Computed values

Pd2SBr2 (I41/amd, #141)
functional: HSE06
calculated band gap: 1.96 eV

RbSbClF3 (I-42m, #121)
functional: HSE06
calculated band gap: 4.72 eV

KLaZr2O6 (Cm, #8)
functional: HSE06
calculated band gap: 5.28 eV

Ga3AlO6 (R3)
functional: HSE06
calculated band gap: 5.27 eV
measured: Al0.5Ga1.5O3 (alloy, monoclinic beta, C2/m): band gap 5.15 eV (film, XPS energy loss onset)